Task: estimate the DFT (PBEsol) result for Ga3AlP2As2 (space group P3m1).
Answer: calculated smallest direct gap 0.992 eV

Task: estimate the HSE06 hybrid DFT result for BaCaN<sub>12</sub> (space group No. 6) (remark: doubtful: the cell and its end members may not have kept one structure).
Answer: energy of mixing from BaN6 and CaN6 in the P21/m structure 20.36 meV/atom

Q: What does r2SCAN meta-GGA give for BaEu<sub>3</sub>Zn<sub>2</sub> (space group No. 99) (remark: without LO-TO splitting)?
A: The highest zone-center phonon frequency is 119 cm-1.

Task: estimate the DFT (PBEsol) result for rhombohedral KNbO<sub>3</sub>.
Answer: volume 12.8 Å³/atom
In experiments on KNbO3 (P4mm), the volume is 12.98 Å³/atom (diffraction).

Task: estimate the optB86b-vdW result for Ir<sub>2</sub>Co<sub>4</sub>AlGa<sub>5</sub> (space group No. 139).
Answer: density of states within about 0.4 eV of the Fermi level 0.467 states/eV per atom, spin polarisation near the Fermi level 11.17 % and largest spin moment on one atom 0.279 μB

Task: estimate the HSE06 hybrid DFT result for BaInP (space group No. 156) (cell parameters taken from SrInP).
Answer: calculated smallest direct gap 0.673 eV

Task: estimate the HSE06 hybrid DFT result for LiPd<sub>2</sub>Cu<sub>9</sub> (space group No. 164).
Answer: volume 12.7 Å³/atom

Q: What does DFT (PBEsol) give for beta-HgS (space group F-43m)?
A: The volume is 25.4 Å³/atom.
In the lab, it shows a volume of 25.05 Å³/atom (diffraction).

Q: What does B1WC give for ZnHgSeTe (space group P3m1) (+3% biaxial strain in the (001) plane, other dimensions held)?
A: The calculated smallest direct gap is 0.354 eV.

Task: estimate the MVS result for PbCdSSe (space group P3m1) (remark: doubtful).
Answer: mean electron effective mass 0.29 m_e

Q: What does DFT (PBEsol) give for WCu<sub>6</sub>Sn (space group No. 123)?
A: The volume is 13.2 Å³/atom.

Task: estimate the r2SCAN meta-GGA result for PdIn<sub>2</sub> (space group No. 225).
Answer: volume 21.9 Å³/atom